At the r²SCAN level, the (001) facet of tetragonal PbPd₅Si [P4/mmm] shows a H₂O adsorption energy ΔE_ads in the molecular state from r2SCAN of -0.41 eV.

At the optB86b-vdW level, tetragonal ScAsTe [P4/nmm] shows a volume of 21.9 Å³/atom.

According to HSE06+D3, triclinic Au₃GaN₂₀O₅₆ [P1̄] has a calculated band gap of 3.51 eV.

At the r2SCAN+rVV10 level, the (121) facet of tetragonal Sn₂BeMgP₄ [I4̄] shows a specific surface energy of 1.00 J m⁻².

At the HSE06, as a correction to r2SCAN level, the (101̄4) facet of rhombohedral Y₂CS [R3̄m] shows an electron affinity χ calculated with HSE06 of 3.43 eV and a HSE06 ionisation potential (IP) for the lowest-energy facet of 3.88 eV.

According to r²SCAN, orthorhombic Rh₅Mn [Cmmm] has a highest magnetic moment on any atom of 3.68 μB, a magnetization of 0.28 T, an abs(P(EF)) of 25 % and a lowest energy among non-FM spin configurations, referenced to FM of 40 meV per magnetic atom.

At the r²SCAN level, the (110) facet of L12 ZnPt₃ shows a specific surface energy of 1.77 J m⁻².

At the RPBE level, the (101̄2) facet of hexagonal Zn₃Zr₄ [P6/mmm] shows an adsorption energy of atomic hydrogen at the GGA-RPBE level of -1.02 eV.

At the GGA-PBEsol level, hexagonal GaSc₃ [P6₃/mmc] shows a density of 4.19 g cm⁻³, a formation energy with respect to competing phases of 34 meV per atom and a Fermi-level density of states of 1.49 per eV per atom.

According to HSE, monoclinic MgSr₂TeO₆ [C2/m] has a calculated band gap of 4.64 eV.

At the r²SCAN level, Zr18BeC12 [Cm] (no spin) shows a ΔHf of -0.76 eV/atom.

At the r²SCAN level, the (210) facet of orthorhombic InPtCa [Pnma] shows a H₂O adsorption energy ΔE_ads in the molecular state from r2SCAN of -0.85 eV.

At the r2SCAN+rVV10 level, orthorhombic In₂IrNd [Cmcm] shows a ΔHf of -0.66 eV/atom.

According to r2SCAN+rVV10, the (101̄6) facet of hexagonal Sc₄SbS₃ [P6₃/mmc] has a workfunction of 3.62 eV.

According to r²SCAN, the (101̄4) facet of rhombohedral TaHfC₂ [R3̄m] has an Ead of H using r²SCAN of 0.10 eV, an Ead of N using r²SCAN of 0.30 eV and an E_ads(H) − E_ads(N) (r2SCAN) of -0.20 eV.

Measurements on Cu2ZnGeSe4 (I-42m) find a volume of 21.73 Å³/atom (diffraction). According to r²SCAN, stannite Cu2ZnGeSe4 [I-42m] has a volume of 21.8 Å³/atom.